Simulation summary

formula; space group; case; theory; remark; result; experiment
TiMoTaC3; P3m1; at 8 GPa; r²SCAN; -; relative change in volume ΔV/V_0 -2.417 %; -
Co3GeHf2; P6_3/mmc; -; SevenNet-0 (machine-learned potential); -; mean atomic volume 14.1 A^3/atom; -
strontium zinc oxide; R-3m; (10-10)-plane biaxial strain: +1%; r²SCAN; -; calculated lowest direct bandgap 3.285 eV; SrZnO2 (Pnma): band gap = 3.95 eV (nanostructure, optical absorption edge)
C2Hf3Mo2N3; R3m; -; HSE06; -; calculated band-gap energy 0.00 eV; -
CdIn4MgSe8; R3m; -; PET-OMat-S (machine-learned potential); -; bulk modulus K 49 GPa; -
Au2In2SnSb; R3m; -; GGA-PBEsol; without LO-TO splitting; ω_max(Γ) 131 cm^-1; -
GeTa; P6_3/mmc; -; GGA-PBEsol; without LO-TO splitting; ω_max(Γ) 303 cm^-1; -
D022 tantalum trialuminide; I4/mmm; -; GGA-PBEsol; -; mean atomic volume 15.6 A^3/atom; volume = 15.75 Å³/atom (293 K, diffraction)
Au4Ge3SiY4; Cm; (010)-plane biaxial strain: -1.2%; optB88-vdW; -; DOS within ~0.4 eV of E_F 0.411 states/eV per atom; -
C3OV6; R3; -; MS0; doubtful: it includes the strain energy of another functional's geometry; heat of formation -0.75 eV/atom; -
Al6Mn; Cmcm; -0.8% [010] uniaxial strain; GGA-PBEsol; -; mean atomic volume 14.9 A^3/atom; -
GaN6Sc5; C2/m; (001)-plane biaxial strain: +3%; SCAN; -; m_h* (harmonic average over directions) 0.415 m_0; -
C2N2Nb3Ta; P3m1; -; r²SCAN; -; DOS within ~0.2 eV of E_F 0.491 states/eV per atom; -
Al7As8In; P-3m1; -; r²SCAN; -; "crystal density 4.993 g cm⁻³; mean NN distance 2.618 Å; unit cell dimension a 7.573 Å; unit-cell edge length c 6.046 Å; average of the 6 shortest interatomic distances from the As site 2.659 Å"; -
GaNaTe2; P-4m2; -; r²SCAN; -; "strong-absorption onset (α = 10 μm⁻¹) 2.625 eV; optical reflectance for 589 nm light 22.62 %; optical constant n at 589 nm 2.808; imaginary refractive index (589 nm) 0.120; optical constant n at 193 nm 1.750; imaginary refractive index (193 nm) 2.136"; -
Pb2SSe3Zn2; R3m; -; HSE06; -; heat of formation -0.60 eV/atom; -
AlAs6BGa4; P3m1; -; PET-OMat-S (machine-learned potential); -; "G_Hill 41.21 GPa; Hill Young's modulus E_H 102.6 GPa; C11 123.6 GPa; C12 41.07 GPa; C13 31.99 GPa; C33 147.4 GPa"; -
Co2MnPb; Fm-3m; -1.5% [001] uniaxial strain; PBEsol+SOC; -; total magnetic moment per atom 1.27 Bohr magnetons per atom; -
AlPt2Sc; Fm-3m; -; GGA-PBEsol; -; heat of formation -1.12 eV/atom; -
BeSb2Si; Amm2; -; PET-OMat-S (machine-learned potential); -; mean atomic volume 25.1 A^3/atom; -
Al4HfSc; F-43m; -; HSE06; -; calculated band-gap energy 0.00 eV; -
ReS4W; -; 2D form; LDA; -; DOS within ~0.2 eV of E_F 0.464 states/eV per atom; -
Pt2Fe5Pd3; P2/m; -; GGA-PBEsol; -; mean atomic volume 13.3 A^3/atom; -
carbon diselenide; P4_2/mnm; -; r2SCAN+D3(BJ); doubtful; mean atomic volume 31.0 A^3/atom; -